When Ni2AlSb (Pmm2) is calculated with PBE (remark: without LO-TO splitting), the top zone-centre optical mode is 312 cm⁻¹.
When MoSiC2 (P63mc) is calculated with PET-OMAD-S (machine-learned potential) (remark: without LO-TO splitting), the top zone-centre optical mode is 782 cm⁻¹.
We ran PET-MAD-S 1.6 (machine-learned potential) on Ti2GaAl (Pmmm) (remark: without LO-TO splitting) and found that its top zone-centre optical mode is 334 cm⁻¹.
We ran PET-OMat-S (machine-learned potential) on In2PSb (R3m) (remark: without LO-TO splitting) and found that its top zone-centre optical mode is 277 cm⁻¹.
We ran PET-OMat-S (machine-learned potential) on TiNbInC (P-6m2, hexagonal) (remark: without LO-TO splitting) and found that its top zone-centre optical mode is 637 cm⁻¹.
We ran PET-OMAD-S (machine-learned potential) on Hf2Ti2C3N (R-3m, rhombohedral) (remark: without LO-TO splitting) and found that its top zone-centre optical mode is 707 cm⁻¹.
When Pd2HgCoO4 (C2/m, monoclinic) is calculated with PET-OMAD-S (machine-learned potential) (remark: without LO-TO splitting), the top zone-centre optical mode is 678 cm⁻¹.
We ran PBEsol on ZrSiC2 (R3m, rhombohedral) (remark: without LO-TO splitting) and found that its top zone-centre optical mode is 761 cm⁻¹.
We ran PBEsol on NiAgCu2 (P4mm, tetragonal) (remark: without LO-TO splitting) and found that its top zone-centre optical mode is 259 cm⁻¹.
When As4P3Br3 (Cm, monoclinic) is calculated with PBE+D3(BJ) (remark: without LO-TO splitting), the top zone-centre optical mode is 368 cm⁻¹.
When ordered In0.4Ga0.6As (Cm, monoclinic) is calculated with PBEsol (remark: without LO-TO splitting), the top zone-centre optical mode is 255 cm⁻¹. In the lab, In0.4Ga0.6As (alloy, F-43m) shows a highest zone-centre phonon of 260 cm⁻¹ (far-infrared reflectivity).
When TaVN (P4/nmm) is calculated with PET-OMat-S (machine-learned potential) (remark: without LO-TO splitting), the top zone-centre optical mode is 556 cm⁻¹.
When Fe3Co2Ni (P4/mmm, tetragonal) is calculated with PBE (remark: without LO-TO splitting), the top zone-centre optical mode is 257 cm⁻¹.
We ran PET-OMAD-S (machine-learned potential) on Pt2GeSi (P21/c) (remark: without LO-TO splitting) and found that its top zone-centre optical mode is 385 cm⁻¹.
We ran PET-MAD-S 1.6+D3(BJ) (machine-learned potential) on ZnSiN2 (P3m1) (remark: without LO-TO splitting) and found that its top zone-centre optical mode is 1031 cm⁻¹.
When ordered ZnS0.8Te0.2 (I-4m2, tetragonal) is calculated with SevenNet-l3i5 (machine-learned potential) (remark: without LO-TO splitting), the top zone-centre optical mode is 295 cm⁻¹.
We ran PET-OMat-S (machine-learned potential) on MoGeSi (Pmn21, orthorhombic) (remark: without LO-TO splitting) and found that its top zone-centre optical mode is 385 cm⁻¹.
We ran PET-OMat-S (machine-learned potential) on ordered Mo0.5W0.5Si2 (Cmmm, orthorhombic) (remark: without LO-TO splitting) and found that its top zone-centre optical mode is 429 cm⁻¹.
We ran PET-OMat-S (machine-learned potential) on NiAuSn8 (C222, orthorhombic) (remark: without LO-TO splitting) and found that its top zone-centre optical mode is 167 cm⁻¹.
When NbMo2ReS8 (Pm, monoclinic) is calculated with PET-MAD-S 1.6+D3(BJ) (machine-learned potential) (remark: without LO-TO splitting), the top zone-centre optical mode is 424 cm⁻¹.
When ScCu3In2O6 (C2/m) is calculated with MACE-MPA-0 (machine-learned potential) (remark: without LO-TO splitting), the top zone-centre optical mode is 615 cm⁻¹.
When Mg4CdS5 (I-4m2) is calculated with PET-OMAD-S+D3(BJ) (machine-learned potential) (remark: without LO-TO splitting), the top zone-centre optical mode is 411 cm⁻¹.
When AuCdSn2 (P-3m1) is calculated with PBEsol (remark: without LO-TO splitting), the top zone-centre optical mode is 164 cm⁻¹.
When Pb5S3Te2 (R-3m) is calculated with PET-MAD-S 1.6 (machine-learned potential) (remark: without LO-TO splitting), the top zone-centre optical mode is 231 cm⁻¹.
When PtZnGa8 (C222, orthorhombic) is calculated with PET-MAD-S 1.6 (machine-learned potential) (remark: without LO-TO splitting), the top zone-centre optical mode is 233 cm⁻¹.
When ZrSnS4 (Imma, orthorhombic) is calculated with PET-OMAD-S (machine-learned potential) (remark: without LO-TO splitting), the top zone-centre optical mode is 328 cm⁻¹.
We ran PBE on Ca2PbF6 (P-3m1) (remark: without LO-TO splitting) and found that its top zone-centre optical mode is 374 cm⁻¹.
We ran PET-OMat-S (machine-learned potential) on Ta2NbC3 (Immm, orthorhombic) (remark: without LO-TO splitting) and found that its top zone-centre optical mode is 609 cm⁻¹.
When TaW3Ag (Cm, monoclinic) is calculated with EAM (force field) (remark: without LO-TO splitting), the top zone-centre optical mode is 206 cm⁻¹.
We ran PET-OMat-S+D3(BJ) (machine-learned potential) on BiSbSeTe2 (C2/m) (remark: without LO-TO splitting) and found that its top zone-centre optical mode is 165 cm⁻¹.
We ran PET-OMat-S (machine-learned potential) on HgSnN2 (P3m1, trigonal) (remark: without LO-TO splitting) and found that its top zone-centre optical mode is 589 cm⁻¹.
When YGaAlN3 (P21, monoclinic) is calculated with SevenNet-0 (machine-learned potential) (remark: without LO-TO splitting), the top zone-centre optical mode is 688 cm⁻¹.